Q: What does LDA give for matlockite (ClFPb) (P4/nmm) (-3% biaxial strain in the (100) plane, other dimensions held)?
A: The computed E_gap is 3.02 eV.
When unstrained ClFPb (P4/nmm) is measured, the optical gap is 4.59 eV (single crystal, transmission edge).

Q: What does LDA give for BaSrHg10 (P6/mmm)?
A: The computed E_gap is 0.00 eV.

Q: What does PBE0@PBE give for Mg3Cd3SeTe5 (P3m1) (+3.6% biaxial strain in the (10-10) plane)?
A: The computed E_gap is 1.81 eV.

Q: What does rSCAN give for R8 Si (R-3) (at 2.5 GPa)?
A: The computed E_gap is 0.00 eV.
Experiment gives Si (diamond cubic, Fd-3m) at ambient pressure a band gap of 1.12 eV (300 K, absorptance spectroscopy with Tauc analysis).

Q: What does MS2 give for ordered Cd0.5Hg0.5S0.5Se0.5 (Pmm2) (+3.6% biaxial strain in the (001) plane) (remark: doubtful: the gap is so narrow that the bands may be crossed or inverted)?
A: The computed E_gap is 0.12 eV.

Task: estimate the HSE03 result for GeN4Si2 (R3m) (+3% uniaxial strain along [0001], other dimensions held).
Answer: computed E_gap 3.33 eV

Q: What does HSE03 give for Na2O2Pb (C2/c) (on the lattice of Ag2PbO2)?
A: The computed E_gap is 2.44 eV.

Task: estimate the HSE06@PBE result for Ag2SnBr6 (Fm-3m).
Answer: computed E_gap 1.78 eV